Simulation summary

ilmenite-type NbLiO3; PBEsol+DMFT; largest screened d-shell local moment in the paramagnetic phase 0.027 Bohr magnetons; maximum short-time (τ = 0) d-shell moment 1.367 Bohr magnetons
ScRhCuAu [Pmmm]; HSE06; calculated band gap 0.00 eV
tetragonal calcium rhodium nitride (CaRhN) [No. 123]; PBEsol; softest optical mode frequency at q = 0 (negative if unstable) 162.9 cm^-1
tetragonal NbKO3, under uniaxial strain of -4.5% in the [001] direction; HSE06; calculated min. direct gap 3.569 eV
rhombohedral Ca2PCl [No. 166]; LDA; incompressibility 44 GPa
orthorhombic ordered K0.5Rb1.5PdH2 [No. 38], under uniaxial strain of -0.8% in the [010] direction; MACE-MPA-0 (machine-learned potential); strain energy 0.148 meV atom⁻¹; uniaxial stress σ (positive in tension) -0.255 GPa
triclinic AsCl2Br [No. 1], at 4 GPa; PET-OMat-S+D3(BJ) (machine-learned potential); softest optical mode frequency at q = 0 (negative if unstable) 77.70 cm^-1
monoclinic Fe5Ga intermetallic [No. 12], under uniaxial strain of +1.6% in the [010] direction; r2SCAN; longest Fe bond length in the first coordination shell 2.965 Å; average transverse strain -0.376 %
orthorhombic ordered In0.5Al0.5P0.5Sb0.5 [No. 25], at 3 GPa; HSE03; calculated min. direct gap 0.819 eV
tetragonal copper mercury gallium sulfide (CuHg2GaS4) [No. 82]; HSE06; formation energy -0.49 eV atom⁻¹
monoclinic Mg3CaH4As4 [No. 3]; PBEsol; density 3.159 g/cc; average distance from each atom to its closest neighbor 1.888 Å; unit-cell parameter a 6.764 Å; unit-cell edge length b 4.597 Å; unit cell dimension c 7.079 Å; lattice angle β of the conventional cell 95.66 °
trigonal strontium tin selenide (Sr2SnSe3) [No. 164]; PBEsol (remark: without LO-TO splitting); ω_max(Γ) 179 cm^-1
tetragonal BaMgAu2Ga intermetallic [No. 119]; PET-OMat-S (machine-learned potential) (remark: without LO-TO splitting); ω_max(Γ) 218 cm^-1
rhombohedral GeSbS3 [No. 148]; rVV10; volume 24.5 A^3/atom
Al3SeS [P2/m]; r2SCAN+SOC; volume 20.5 A^3/atom
monoclinic Sr5BaS2Se4 [No. 12]; r2SCAN; mean bond length at the Ba site for 6-fold coordination 3.208 Å; mean bond length at the Sr site for 6-fold coordination 3.117 Å
orthorhombic IrAl7 intermetallic [No. 65]; vdW-DF; calculated band gap 0.00 eV
Ta2WRh [Fm-3m]; LDA; softest optical mode frequency at q = 0 (negative if unstable) 149.1 cm^-1
tetragonal In2NiCu intermetallic [No. 123]; r2SCAN; volume 15.8 A^3/atom
tetragonal AlNi3Pt4 intermetallic [No. 139]; PBEsol; electronic DOS in a window of about ±0.4 eV centered on the Fermi energy 1.193 states/eV per atom; spin polarization near the Fermi level -23.17 %; Hill-averaged shear modulus G_H 99.65 GPa; modulus of elasticity (Hill average) 262.7 GPa; max. Γ phonon freq. (computed cell) 310.5 cm^-1; largest single-site spin moment (m_max) 0.572 Bohr magnetons
hexagonal ZnBaOS [No. 186]; PBEsol; volume 20.8 A^3/atom; vs observed: ZnBaOS (Cmcm): volume = 19.47 Å³/atom (240 K, diffraction)
tetragonal hafnium ruthenium vanadium silicide (HfRuVSi2) [No. 119]; PBEsol; volume 15.0 A^3/atom
orthorhombic vanadium molybdenum oxide (V2MoO8) [No. 35], -1% (001) biaxial strain; r2SCAN; unit-cell parameter a 3.605 Å; unit-cell edge length b 18.95 Å; density 3.737 g/cc; average distance from each atom to its closest neighbor 1.712 Å; longest V bond length in the first coordination shell 1.997 Å; vs observed: V2MoO8 (Cmm2): a = 3.62, b = 19.4, c = 4.13 Å (diffraction, on the paper's own axes)
orthorhombic beryllium zinc sulfide (BeZnS2) [No. 26]; DD-r2SCANH; calculated min. direct gap 5.077 eV